Simulation summary

compound, symmetry, system, theory, remark, result, observed
InAgAsCl, I2_12_12_1, -, SevenNet-0+D3(BJ) (machine-learned potential), doubtful: it relaxed to a cell whose proportions differ from the given one's by over 8%; without LO-TO splitting, top optical phonon 219 cm-1, -
cubic TiPbO3, -, -, LDA, -, volume 11.8 Å³/atom, "TiPbO3 (P4mm): volume = 12.66 Å³/atom (90 K, diffraction)"
GeSb2SeTe3, -, "2D sheet, in-plane εxx = εyy = -1.5%", GGA-PBEsol, -, mean electron mass 0.10 m_e, -
B11 CuTi, -, -, GGA-PBEsol, -, density of states within about 0.2 eV of the Fermi level 0.602 states/eV per atom; mean Fermi velocity 3.928 10⁵ m/s, -
pyrite PtP2, -, -, r²SCAN, -, volume 15.6 Å³/atom, volume = 15.40 Å³/atom (diffraction)
CsCl-type CsBr, -, (110)-plane biaxial strain: +2.4%, GW (G0W0@PBE), -, calculated band gap 6.77 eV, "unstrained CsBr (CsCl type, Pm-3m): band gap = 7.3 eV (mostly low-temperature values)"
intermetallic RuIr, P4/mmm, -, GGA-PBE, -, energy of formation -0.03 eV/atom, -
scandium manganese germanide ScMn6Ge6, P6/mmm, -, GGA-PBE, -, lattice constant a 5.126 Å; lattice constant c 8.106 Å, "a = 5.177, c = 8.084 Å"
intermetallic Mg2LaNi9, R-3m, (0001)-plane biaxial strain: +0.5%, GGA-PBEsol, -, lattice constant a 4.858 Å; lattice constant c 23.36 Å; density 7.467 g/cm³; mean distance to the nearest neighbour 2.484 Å; shortest distance from Ni to its first shell of neighbours 2.368 Å; longest distance from Ni to its first shell of neighbours 2.447 Å, "unstrained Mg2LaNi9 (R-3m): density = 7.11 g/cm³; unstrained Mg2LaNi9 (PuNi3 type, R-3m): a = 4.923 Å"
Al3ScN4, P-43m, -, GGA-PBE, -, volume 11.6 Å³/atom, -
ScBiFe2O6, R3, spins ferromagnetic, LDA, -, lattice constant a 5.232 Å; lattice constant c 13.38 Å; density 7.248 g/cm³; mean distance to the nearest neighbour 1.966 Å, -
intermetallic Ti2FePt3, R-3m, -, MACE-MPA-0 (machine-learned potential), -, volume 15.8 Å³/atom, -
Ge6SiO8, P6_3mc, -, HSE, -, calculated band gap 3.60 eV, -
tungsten oxide WO3, P4/nmm, -, GGA-PBE, doubtful, mean electron mass 0.25 m_e, "WO3 (P21/c): electron mass = 0.9 m_e (298 K, approximate value)"
lithium gallium molybdenum oxide LiGaMo2O8, P-1, (010)-plane biaxial strain: -1.2%, GGA-PBEsol, -, "energy relative to the unstrained cell 1.024 meV/atom; mean in-plane stress, positive in tension -1.054 GPa", -
rock-salt PbSe, -, (001)-plane biaxial strain: -1%, PBE+rVV10L, -, volume 28.9 Å³/atom, unstrained PbSe (Fm-3m): volume = 28.71 Å³/atom (diffraction)
BaSrZrSnO6, I-4, -, GGA-PBE, -, lattice constant a 5.863 Å; lattice constant c 8.386 Å; density 6.116 g/cm³; mean distance to the nearest neighbour 2.222 Å, -
Zn8SSe4Te3, P3m1, -, GGA-PBE, -, mean electron mass 0.09 m_e, -
HgSn4S2Te3, I4mm, at 1 GPa, SCAN, -, calculated band gap 0.00 eV, -
Sn2CSi5, Cmm2, at a pressure of 3 GPa, r²SCAN, -, volume 19.8 Å³/atom, -
Cu4SiCO6, C2, -, GGA-PBE, doubtful, hole mass (harmonic mean over directions) 3.251 m_e, -
MgSiO3, C2/m, -, GW (G0W0@PBE), -, calculated smallest direct gap 7.500 eV, "MgSiO3 (enstatite, Pbca): band gap = 8.8 eV (300 K, normal-incidence specular reflectance)"
zirconium tantalum silicide ZrTa3Si4, Pmm2, -, PET-OMAD-S (machine-learned potential), -, lowest optical phonon at the zone centre (negative if imaginary) 22.49 cm⁻¹, -
molybdenum rhenium selenide MoReSe4, P-6m2, -, rev-vdW-DF2, -, net moment 0.06 μB/atom, -
ScBAs2, P3m1, -, GGA-PBEsol, -, volume 17.9 Å³/atom, -
Sn3Si4Ge7, R3m, R3m order with 14% unlike pairs, r2SCAN+rVV10, doubtful: it includes the strain energy of another functional's geometry, energy relative to the R3m order with 29% unlike pairs -0.783 meV/atom, -
Ag2Sb8O21, C2/m, -, r²SCAN, -, energy of formation -1.26 eV/atom, -
lithium bromide LiBr, -, "2D sheet, in-plane εxx = εyy = +0.8%", HSE06@PBE, -, calculated band gap 6.41 eV, -
ordered PtGe0.25Si0.75, Pm, (100)-plane biaxial strain: -2.4%, GGA-PBE, -, longest distance from Pt to its first shell of neighbours 3.153 Å; strain normal to the (100) plane 2.958 %, -
Zr2TiWSi4, Pmm2, -, r²SCAN, -, volume 16.6 Å³/atom, -
ordered Sn0.875Si0.125C, P3m1, -, optB88-vdW, -, volume 16.9 Å³/atom, -
ordered Hf0.5Zr0.5Se2, I-4m2, +1.5% uniaxial deformation along [001], GGA-PBEsol, -, volume 25.6 Å³/atom, -